compound  space group  method  result  experiment
potassium fluoride  Fm-3m  RPBE  incompressibility 23 GPa  bulk modulus = 30.89 GPa (rock salt, 300 K, isothermal, from single-crystal constants, ultrasonic pulse)
strontium tetraborate  Pmn21  GGA-PBEsol  a 10.710 Å; b lattice parameter 4.422 Å; c 4.231 Å  a = 10.706, b = 4.431, c = 4.237 Å (diffraction, on the paper's own axes)